DFT results

Compound & Space group & Case & lab value & Method & Remark & Volume per atom [Å^3/atom] \\
\hline
C4H5N3O2 & P1 & at 4 GPa & C4H5N3O2 (P1) at ambient pressure: volume 9.69 Å³/atom (105 K, diffraction) & r²SCAN+D3(BJ) & - & 8 \\
LaPtGaN & P4/nmm & +2.4% uniaxial strain along [100] & - & PET-OMat-S (machine-learned potential) & - & 18 \\
Hf3 Se1 Te2 & #155 & - & - & r²SCAN & - & 22 \\
AgSe2O5 & C2/c & -3% biaxial strain in the (001) plane & - & SevenNet-l3i5+D3(BJ) (machine-learned potential) & - & 15 \\
TaMoFe4 & P-3m1 & +1.2% biaxial strain in the (0001) plane & - & MACE-MPA-0 (machine-learned potential) & - & 13 \\
Ca4 Ge1 Pt4 Si3 & #146 & - & - & PBEsol & - & 21 \\
K2TiBr6 & I4/m & - & - & r²SCAN & - & 31 \\
F1 Nb1 O3 Tl2 & #107 & - & - & r²SCAN & - & 17 \\
MgTaCo6 & P4/mmm & - & - & HSE06 & - & 13 \\
Pb4 Pd3 & #166 & - & - & r²SCAN & - & 24 \\
CdHg3Se4 & R3m & - & - & PET-MAD-S 1.6+D3(BJ) (machine-learned potential) & - & 29 \\
Sc2Sn2O7 & Fd-3m & - & - & rigid-ion Morse (force field) & - & 12 \\
C$_4$H$_5$IN$_2$O & #2 & at a pressure of 4 GPa & C4H5IN2O (P-1) at ambient pressure: volume 12.42 Å³/atom (296 K, diffraction) & rVV10 & doubtful: the cell isn't fully relaxed & 10 \\
Co1 Ni2 Si5 Ta1 & #44 & - & - & GFN1-xTB (tight binding) & - & 15 \\
F6 Ir1 Na2 & #162 & under biaxial strain of -0.5% in the (0001) plane & - & r²SCAN & - & 13 \\
Mo2 Se4 Te2 W1 & #156 & uniaxially strained by +2.4% along [11-20] & - & r²SCAN+D3(BJ) & - & 23 \\
Pb2 S1 Sn2 Te3 & #123 & - & - & WC & - & 31 \\
Ni1 Pt4 & #139 & - & - & EAM (force field) & - & 14 \\
C8H8O2Te2 & P-1 & +0.5% biaxial strain in the (001) plane & - & HSE06+D3 & - & 12 \\
Mg2 Y3 & #123 & at a pressure of 6 GPa & - & LDA & - & 24 \\
Au1 Ni1 & #221 & - & - & BEEF-vdW & - & 15 \\
C$_3$H$_5$N$_9$ & #2 & - & volume 9.92 Å³/atom (150 K, diffraction) & PET-OMAD-S+D3(BJ) (machine-learned potential) & - & 9 \\
Ag1 Ir1 S4 & #10 & - & - & r²SCAN & - & 19 \\
infinite-layer YNiO$_2$ & #123 & - & - & r²SCAN & doubtful & 12 \\